First-principles data

We ran WC on a (110) slab of NbNi2Al3 (P4/mmm, No. 123) (t_film = 6.0 Å) and found that its density of electronic states g(E) within roughly 0.2 eV on either side of the Fermi level is 0.651 states/eV per atom.

When a neutral N vacancy (site 3 of 4) in B3N2As (P3m1) (48-atom cell) is calculated with DFT (PBEsol), the density of electronic states g(E) within roughly 0.4 eV on either side of the Fermi level is 0.089 states/eV per atom.

We ran hybrid DFT (HSE06) on In5P2As2Sb (Cm, No. 8) and found that its lattice constant a is 14.34 Å, its lattice parameter b is 4.320 Å, its lattice parameter c is 10.58 Å, its calculated density is 5.290 g/cc, its mean nearest-neighbor separation is 2.601 Å and its β (conventional cell) is 119.6 deg.

We ran AM05 on a neutral Pd self-interstitial in Li2PdTeO6 (R3, No. 146) (40-atom cell, chemical potentials of the pure elements) (remark: doubtful: it includes the strain energy of another functional's geometry) and found that its E_f is 3.5 eV.

We ran hybrid DFT (HSE06) on Hf substituting for In in ZnInAlTe4 (I-4, No. 82) (sublattice concentration 1/5) and found that its energy of substitution is 0.6 eV.

When the (010) surface of Pb3SeTe2 (Pmmn) (12.7 Å film) is calculated with DFT (LDA), the CBM depth below vacuum is 3.8 eV.

We ran DFT (r2SCAN) on orthorhombic perovskite sodium iron trifluoride and found that its atomic volume is 12 Å³ per atom. Experiment gives NaFeF3 (Cmcm) a volume of 11.95 Å³/atom (300 K, diffraction).

When a neutral Sb vacancy defect in Ti4AuSbN2 (P-6m2, No. 187) (32-atom cell, chemical potentials of the pure elements) is calculated with PET-MAD-S 1.6 (machine-learned potential) (remark: doubtful: the cell, or its vacuum, may be too small for this result), the E_f is 0.4 eV.

When In substituting for Mg (next to 2 Au, 8 Mg and 2 Pd) in Mg8PdAu2 (Immm) (1 in 32) is calculated with DFT (PBEsol), the density of electronic states g(E) within roughly 0.4 eV on either side of the Fermi level is 0.330 states/eV per atom.

When a neutral Ba vacancy defect (site 1 of 2) in Ba3TaSn2O9 (P4/mmm, No. 123) (30-atom cell, chemical potentials of the pure elements) is calculated with r2SCAN+D3(BJ), the E_f is 3.7 eV.

We ran rev-vdW-DF2 on a neutral Se vacancy defect (site 3 of 3) in TaPtSSe3 (P3m1, No. 156) (24-atom cell, chemical potentials of the pure elements) (remark: doubtful: it includes the strain energy of another functional's geometry) and found that its E_f is 1.7 eV.

We ran hybrid DFT (HSE06) on Pd7CuAu (Cm, No. 8) and found that its computed E_gap is 0.0 eV.

When a (110) slab of Mg4ZrZn5 (P4/mmm, No. 123) (t_film = 9.1 Å) is calculated with WC, the density of electronic states g(E) within roughly 0.2 eV on either side of the Fermi level is 0.457 states/eV per atom.

When Cu2Sn2As2PSb (P1, No. 1) is calculated with hybrid DFT (HSE06) (remark: doubtful: it includes the strain energy of another functional's geometry), the alloy formation enthalpy from the C2 parent compounds Cu2Sn2P3Sb and Cu2Sn2As3Sb is -1.231 meV atom⁻¹.

When orthorhombic platinum silicide (Pnma, No. 62) is calculated with r2SCAN+rVV10, the density of electronic states g(E) within roughly 0.2 eV on either side of the Fermi level is 0.229 states/eV per atom.

We ran BEEF-vdW on Ta2Pt9Ni (P4/mmm, No. 123) and found that its density of electronic states g(E) within roughly 0.4 eV on either side of the Fermi level is 0.718 states/eV per atom, its DOS spin polarization near EF is -26.64 % and its largest local spin magnetic moment μ_spin is 0.638 μB.

When a thin (010)-oriented layer of Ti5In (~12 Å thick, outermost Ti replaced by Sc) is calculated with DFT (PBEsol), the density of electronic states g(E) within roughly 0.2 eV on either side of the Fermi level is 1.688 states/eV per atom, the DOS spin polarization near EF is 2.22 % and the largest local spin magnetic moment μ_spin is 0.065 μB.

When C substituting for N (site 1 of 2) in Ga5AlN2P4 (Cm, No. 8) (sublattice concentration 1/6) is calculated with hybrid DFT (HSE06), the computed maximum gap around the Fermi energy is 0.882 eV and the computed energy gap between occupied and unoccupied states is 0.000 eV.

When a (010) slab of TiCoNi2Al2 (Cmmm, No. 65) (t_film = 6.2 Å) is calculated with PBEsol+DMFT, the long-time d-shell moment in the paramagnet (maximum over sites) is 0.165 μB, the instantaneous d-shell moment (maximum over sites) is 1.600 μB and the quasiparticle mass enhancement is 1.260.

When In substituting for Zn in wurtzite-stannite copper zinc silicon selenide (sublattice concentration 1/4) is calculated with DFT (LDA) (remark: doubtful: it includes the strain energy of another functional's geometry), the energy of substitution is 1.3 eV.

We ran DFT (LDA) on a (110) slab of CrRuIrGa (F-43m, No. 216) (t_film = 4.2 Å) (remark: not the ground state; doubtful) and found that its density of electronic states g(E) within roughly 0.2 eV on either side of the Fermi level is 1.032 states/eV per atom.

When Au substituting for Ir in IrPt2Ni9 (P4/mmm, No. 123) (sublattice concentration 1/4) is calculated with GAM (remark: doubtful), the total spin magnetic moment of the cell is 33.14 μB.

When Sc3Ti3FeSb2 (P-62m, No. 189) is calculated with DFT (PBEsol), the density of electronic states g(E) within roughly 0.4 eV on either side of the Fermi level is 1.114 states/eV per atom, the DOS spin polarization near EF is 4.87 %, the largest local spin magnetic moment μ_spin is 0.867 μB, the MCA energy (positive for easy-axis anisotropy) is -0.012 meV atom⁻¹, the magnetocrystalline anisotropy energy per unit volume (positive values favor an easy axis) is -0.101 MJ/m³ and the mL (most magnetic element) is 0.022 μB.

We ran HSE12s on Pd2AsTe (P21/c, No. 14) and found that its computed E_gap is 0.0 eV.

When a (001) slab of Ti6CoCu5 (C2/m, No. 12) (t_film = 6.3 Å) is calculated with DFT (r2SCAN) (remark: doubtful), the γ_surf is 1.9 J m-2.

When a (100) slab of SrSnS2F (P4/nmm, No. 129) (t_film = 7.8 Å) is calculated with DFT (PBEsol), the computed Eg^dir is 1.018 eV.

We ran r2SCAN-L on CoNb3S6 (P6322) and found that its density of electronic states g(E) within roughly 0.4 eV on either side of the Fermi level is 0.477 states/eV per atom.

We ran MACE-MPA-0 (machine-learned potential) on La substituting for Ba in Ba2SrHf2O7 (I4/mmm, No. 139) (sublattice concentration 1/4) and found that its energy of substitution is -0.4 eV.

When a (100) slab of indium bismuthide (InBi) (P4/nmm, No. 129) (t_film = 12.2 Å) is calculated with DFT (PBEsol) (remark: doubtful), the density of electronic states g(E) within roughly 0.2 eV on either side of the Fermi level is 0.520 states/eV per atom.

When Y substituting for Sc in LuScO3 (P63/mmc) (1 in 6) is calculated with hybrid DFT (HSE06), the computed maximum gap around the Fermi energy is 4.798 eV and the computed energy gap between occupied and unoccupied states is 4.798 eV.

We ran DFT (LDA) on a (001) slab of IrPt8 (I4/mmm, No. 139) (t_film = 3.9 Å) (remark: doubtful: it includes the strain energy of another functional's geometry) and found that its γ_surf is 2.8 J m-2.

When the (001) surface of NbRhPt3 (Cmcm) (3.9 Å film) is calculated with DFT (r2SCAN), the computed E_gap is 0.0 eV.